DFT results

## La2Y4O9 (space group C2/m)
PBE results
calculated density: 5.73 g/cm3
decomposition energy ΔE$_d$ (compound minus competing phases): 47 meV per atom
cohesion energy: 7.03 eV/atom

## MgAl2GeO6 (space group R3)
r2SCAN results
ΔE$_f$: -2.80 eV/atom

## cesium hexafluorotitanate (Cs$_2$TiF$_6$) (space group P-3m1, No. 164)
HSE06 results
calculated smallest valence-to-conduction band separation at the same k-point: 7.29 eV
calculated density: 4.08 g/cm3
decomposition energy ΔE$_d$ (compound minus competing phases): -41 meV per atom
experiment: density = 4.1 g/cm³

## beryllium aluminum sulfide (BeAl$_2$S$_4$) (space group Fd-3m, No. 227)
the RPA on the volume (on PBEsol's orbitals) results
RPA equilibrium volume: 16.37 A^3/atom

## BaSiN$_2$ (space group I222, No. 23)
HSE06 results
magnetic moment: 0.00 μB per atom

## nickel cobalt oxide (Ni$_3$CoO$_4$) (space group Pm-3m, No. 221)
r2SCAN results
largest atom-resolved magnetic moment: 2.50 μ_B
magnetisation μ$_{0M}$: 0.00 T

## calcium iron arsenide (CaFe$_4$As$_2$) (space group P4$_2$/mnm, No. 136)
r2SCAN results
magnetic moment: 1.59 μB per atom

## chalcopyrite copper indium sulfide
HSE06 results
calculated electronic band gap: 1.29 eV
experiment: band gap = 1.5 eV (chalcopyrite, 298 K)

## thorium hafnium oxide (Th$_2$HfO$_6$) (space group P-3m1, No. 164)
r2SCAN results
calculated density: 10.19 g/cm3
decomposition energy ΔE$_d$ (compound minus competing phases): 98 meV per atom
cohesion energy: 7.89 eV/atom

## thorium titanium nitride (ThTi$_2$N$_4$) (space group Pna2$_1$, No. 33)
r2SCAN results
calculated density: 6.51 g/cm3
decomposition energy ΔE$_d$ (compound minus competing phases): 32 meV per atom
cohesion energy: 6.65 eV/atom

## Na$_2$PO$_3$ (space group P-31m, No. 162)
r2SCAN results
calculated density: 2.90 g/cm3
decomposition energy ΔE$_d$ (compound minus competing phases): 7 meV per atom
cohesion energy: 4.65 eV/atom

## Th3ON2Te3 (space group I4/mmm)
r2SCAN+rVV10 results
ΔE$_f$: -2.08 eV/atom

## ZnSi$_4$P$_4$Br$_2$ (space group R-3m, No. 166)
HSE06 results
calculated electronic band gap: 1.25 eV

## SrBe3O4 (space group P-62c)
HSE06 results
ΔE$_f$: -2.86 eV/atom

## CePdGa$_6$ intermetallic (space group P4/mmm, No. 123)
PBE results
magnetic moment: 0.00 μB per atom
experiment: saturation moment per atom = 0.1375 μB (layered tetragonal, single crystal, in a saturating field, 2 K, SQUID magnetization)

## CrThS3 (space group Pnma)
r2SCAN results
volume per atom: 20.8 A^3/atom

## PbI2 (space group Pa-3)
PBE results
calculated density: 5.91 g/cm3
decomposition energy ΔE$_d$ (compound minus competing phases): 63 meV per atom
cohesion energy: 2.47 eV/atom
experiment: PbI2 (P-3m1): cohesive energy = 2.02 eV per atom (heats of formation); PbI2 (hexagonal (brucite type), P-3m1): density = 6.16 g/cm³

## KTlF4 (space group I41/amd)
r2SCAN results
ΔE$_f$: -2.35 eV/atom

## manganese vanadium oxide (MnV$_4$O$_5$) (space group C2/m, No. 12)
r2SCAN+U results
calculated electronic band gap: 1.81 eV

## rubidium chromium oxide (Rb$_2$CrO$_3$) (space group Cmce, No. 64)
r2SCAN+U results
volume per atom: 19.0 A^3/atom

## KPdS2 (space group C2/m)
HSE06 results
calculated smallest valence-to-conduction band separation at the same k-point: 2.48 eV

## silver zirconium chloride (AgZrCl$_7$) (space group C2/m, No. 12)
r2SCAN+rVV10 results
largest atom-resolved magnetic moment: 0.60 μ_B
magnetisation μ$_{0M}$: 0.00 T
energetic preference for ferromagnetism over the lowest-lying alternative ordering: -2 meV per magnetic atom

## potassium diiodoaurate (KAuI$_2$) (space group P2$_1$/c, No. 14)
r2SCAN+rVV10 results
calculated smallest valence-to-conduction band separation at the same k-point: 3.18 eV

## nickel iridium tantalum telluride (NiIrTaTe$_2$) (space group Pnma, No. 62)
r2SCAN+rVV10 results
calculated electronic band gap: 0.00 eV

## CaAl2Si2-type BaCd$_2$As$_2$ (space group P-3m1, No. 164)
HSE06 results
calculated electronic band gap: 0.98 eV
experiment: band gap = 0.4 eV (CaAl2Si2-type trigonal, ceramic, four-probe electrical resistivity versus temperature)

## barium iron oxide (Ba$_3$FeO$_5$) (space group Fmmm, No. 69)
r2SCAN+U results
calculated electronic band gap: 0.00 eV

## KPdCrF6 (space group F-43m)
r2SCAN+U fit to orders, Monte Carlo results
Curie temperature from energy mapping: 159 K

## LuMn6GaGe5 (space group P-6m2)
r2SCAN results
volume per atom: 14.5 A^3/atom

## vacancy-ordered double perovskite potassium hexabromostannate (space group Fm-3m, No. 225)
vdW-DF-cx results
volume per atom: 32.6 A^3/atom

## TbHg$_3$ intermetallic (space group Pm-3m, No. 221)
r2SCAN results
calculated density: 13.24 g/cm3
density of states at the Fermi level: 0.816 per eV per atom

## lithium ruthenium rhodium antimonide (LiRuRhSb) (space group P4/nmm, No. 129), no spin
r2SCAN results
ΔE$_f$: -0.42 eV/atom

## ZnTiF6 (space group R-3)
r2SCAN results
calculated electronic band gap: 4.63 eV